Computed values

* W3MoS4Te4 (Pm): PBE+D3(BJ) average volume per atom 21.5 Å3/atom
* SnGe2Te3 (Immm): PET-OMat-S (machine-learned potential) average volume per atom 29.0 Å3/atom
* wurtzite indium(III) nitride (P63mc, #186), +1.5% biaxial strain in the (0001) plane: DFT (PBE) average volume per atom 16.4 Å3/atom; vs experiment: unstrained InN (P63mc): volume 15.39 Å³/atom (diffraction)
* cubic lead titanium oxide (Pm-3m, #221), started as Pmmm: DFT (PBEsol) average volume per atom 12.1 Å3/atom; vs experiment: PbTiO3 (P4mm): volume 12.66 Å³/atom (90 K, diffraction)